Computed values

[HSE06] Cd2MnNbO6 (space group C2, #5) (remark: not the ground state): calculated bandgap = 2.9 eV
[BEEF-vdW] Ti5Nb3C2N6 (space group Pm, #6), Hf substitutional on Nb (next to 1 C and 5 N), substitution level 1/6 (remark: doubtful: it includes the strain energy of another functional's geometry): substitution energy = -1.3 eV
[r2SCAN+SOC] MgCu2SiS4 (space group I-42m, #121), Sb substitutional on Si, substitution level 1/4: calculated widest band gap in the vicinity of the Fermi level = 1.058 eV, calculated energy gap between occupied and unoccupied states = 0.000 eV; vs measured: undoped MgCu2SiS4 (Pmn21): band gap = 3.2 eV (powder, UV/Vis/NIR diffuse reflectance)
[PBEsol] scheelite-type YVO4 (space group I41/a), neutral O interstitial, 24-atom cell, from the pure elements: formation enthalpy = 1.6 eV
[rev-vdW-DF2] Mn2Co3Ni3 (space group P4mm, #99) (remark: doubtful: it includes the strain energy of another functional's geometry): enthalpy of formation = 0.0 eV atom⁻¹
[SevenNet-l3i5+D3(BJ) (machine-learned potential)] HfP2O6F2 (space group P-3m1, #164), freestanding sheet, 2-layer: cleavage energy = 0.3 J/m^2
[r2SCAN] AgGa2Se4 (space group I-4, #82): density of states within about 0.4 eV of the Fermi energy = 0.632 states/eV per atom
[HISS] Sn3S5Se (space group P31m), sheet, 2 layers (remark: doubtful): electron affinity = 4.9 eV
[vdW-DF3-opt1] Ca3Sn (space group P63/m), (0001) surface, 11.0 Å film (remark: doubtful: it includes the strain energy of another functional's geometry): γ_surf = 0.7 J/m^2
[r2SCAN] FeCo3Si4 (space group R3, #146), As substitutional on Si (next to 6 Co, 1 Fe and 6 Si), substitution level 1/16: lattice parameter along the a axis = 6.267 Å, unit-cell edge length c = 7.584 Å, avg. dopant–NN distance (13 neighbors) = 2.569 Å, ΔV_atom/V_atom = 1.068 %
[GAM] CsZnBr3 (001) (space group C2/m, #12), d_slab = 5.8 Å: ionization energy = 6.4 eV
[HSE06] YAlO3 (space group Pnma), Hg substituting for Al, 1 in 8: substitution energy = 11.0 eV
[PBEsol] LaFeSi3 (space group I4mm, #107): C33 = 218.8 GPa, C44 = 75.35 GPa, Poisson's ratio (Voigt–Reuss–Hill average) = 0.245, aggregate compressional wave velocity V_P = 6.318 km/s, polycrystalline shear wave velocity = 3.669 km/s, Θ_D (elastic) = 475.6 K
[HSE06] V6MoAl (space group Amm2, #38), Ga substitutional on Al, substitution level 1/4: density of states within about 0.4 eV of the Fermi energy = 0.743 states/eV per atom
[WC] W2RuCuAl4 (space group Pmm2, #25), neutral antisite Cu on the W sublattice (12-fold site), relative to the pure elements, supercell of 32 atoms (remark: doubtful: it includes the strain energy of another functional's geometry): formation enthalpy = -0.2 eV
[r2SCAN] CuAl7 (space group P4/mmm, #123), Li substitutional on Cu, substitution level 1/4: substitution energy = 0.0 eV